First-principles data

Formula  Space group  System  Method  Result  observed
cadmium hafnium tin oxide Cd2HfSnO6  I4/m  -  HSE06@PBE  calculated electronic band gap 2.45 eV  -
Sc3Nb3Bi2 intermetallic  Amm2  P = 2 GPa  PET-OMAD-S (machine-learned potential)  V/N 19.9 Å³ per atom  -
L12 Zn3Ti  -  -  DFT-PBEsol  V/N 14.3 Å³ per atom  volume 15.20 Å³/atom (diffraction)
beta-bismuth monoiodide  -  +3.6% isotropic strain within the (100) plane  DFT (LDA)  V/N 39.7 Å³ per atom  unstrained BiI (C2/m): volume 39.78 Å³/atom (diffraction)